Computed values

HfMgPd₂ [P4/mmm]
functional: HSEsol
calculated band gap: 0.00 eV

IrRu₂ [I4/mmm], at the lattice parameters of IrPt₂
functional: MS0
calculated band gap: 0.00 eV

Ga₂Na₂Se₃Te [C2], at the lattice parameters of Ag₂Ga₂Se₃Te
functional: PBEsol
remark: doubtful: this method may have relaxed the cell to another structure than the given one
calculated band gap: 1.69 eV

Ge₃PbSi₃Sn [Pm], (001)-plane biaxial strain: +1.6%
functional: LDA
calculated band gap: 0.00 eV

ordered In₀.₅Ga₀.₅N [P3m1], ε = -3% along [0001], all other strain components zero
functional: PBEsol
calculated band gap: 0.50 eV
experimental value: In0.5Ga0.5N (alloy, wurtzite, P63mc): band gap 1.75 eV (film, 295 K, optical absorption)

O₂Se [P4₂/mbc], shear strain of +0.75% between the [110] and [001] directions
functional: GW (G₀W₀@r2SCAN)
calculated band gap: 5.59 eV

Ba₄NiPt [P2/m]
functional: HSE06
calculated band gap: 0.00 eV

Au₃Br₆CsK₂ [C2/m]
functional: HSE06
calculated band gap: 4.44 eV